[DFT (r2SCAN)] Be4Rh5Ge [#65]: theoretical electronic band gap = 0.00 eV
[DFT-PBE] GaCo4Y [#65]: theoretical electronic band gap = 0.00 eV
[DFT-PBE] VFeSb [P-3m1], no spin: theoretical electronic band gap = 0.00 eV
[hybrid DFT (HSE06)] TlPd2Se3 [P-3m1]: theoretical electronic band gap = 0.10 eV
[hybrid DFT (HSE06)] TlLi3P2 [#122]: theoretical electronic band gap = 1.36 eV
[hybrid DFT (HSE06)] AuRbF2 [#140]: theoretical electronic band gap = 3.11 eV
[HSEsol] Ca2AsBr [R-3m]: theoretical electronic band gap = 2.10 eV
[DFT (r2SCAN)] InIrSc [#62], spin-restricted: theoretical electronic band gap = 0.00 eV
[DFT (r2SCAN)] LiLa2MnO6 [P-1]: theoretical electronic band gap = 0.05 eV
[hybrid DFT (HSE06)] AgGe3SbTe5 [#160]: theoretical electronic band gap = 0.49 eV
[DFT (r2SCAN)] NaRhAs [P213]: theoretical electronic band gap = 0.00 eV
[hybrid DFT (HSE06)] In2CaP2 [#194]: theoretical electronic band gap = 1.12 eV
[DFT (r2SCAN)] In13Au9Sr4 [#187]: theoretical electronic band gap = 0.00 eV
[hybrid DFT (HSE06)] Cs2TlBi [Fm-3m]: theoretical electronic band gap = 0.45 eV
[hybrid DFT (HSE06)] chalcopyrite MgSiP2: theoretical electronic band gap = 1.99 eV; vs experiment: band gap 2.34 eV (chalcopyrite, UV-vis-NIR transmittance)
[DD-r²SCANH with spin-orbit coupling] LiGaB2O5 [Pna21]: theoretical electronic band gap = 9.15 eV
[hybrid DFT (HSE06)] CdTlI3 [#62]: theoretical electronic band gap = 2.83 eV
[r²SCANh] Hf4Lu2O11 [#8], spin-restricted: theoretical electronic band gap = 5.72 eV
[DFT (r2SCAN)] MoZnO4 [#227]: theoretical electronic band gap = 4.34 eV; vs experiment: MoZnO4 (P2/c): optical gap 3.17 eV (at an unstated temperature, by optical absorption, on a powder of microcrystals)
[hybrid DFT (HSE06)] Cs3As5O9 [#157]: theoretical electronic band gap = 4.43 eV
[an optimally tuned hybrid] SiBPO6 [P212121]: theoretical electronic band gap = 10.61 eV
[r²SCAN+rVV10] CoGeTe [#61]: theoretical electronic band gap = 0.24 eV; vs experiment: band gap 0.6 eV (orthorhombic, approximate)
[hybrid DFT (HSE06)] LiHS·H2O [#31]: theoretical electronic band gap = 5.32 eV
[r²SCAN+U] Ti2FeO5 [#1]: theoretical electronic band gap = 1.36 eV
[hybrid DFT (HSE06)] Ho2PoS2 [#71] (remark: 4f levels left out): theoretical electronic band gap = 2.15 eV
[vdW-DF-cx] SmO2H [#11] (remark: 4f levels left out): theoretical electronic band gap = 3.91 eV
[DFT-PBE] rocksaline WMgN2: theoretical electronic band gap = 1.04 eV
[r²SCAN+D4] AuHgSI [#11]: theoretical electronic band gap = 1.75 eV
[hybrid DFT (HSE06)] ordered Cs0.75K0.25Cl [#123]: theoretical electronic band gap = 5.85 eV
[hybrid DFT (HSE06)] BeB2O4 [#122]: theoretical electronic band gap = 9.58 eV
[DFT (r2SCAN)] PdLuAs [#216]: theoretical electronic band gap = 0.00 eV
[r²SCAN+rVV10] Pb8NaCs3O18 [#12]: theoretical electronic band gap = 0.60 eV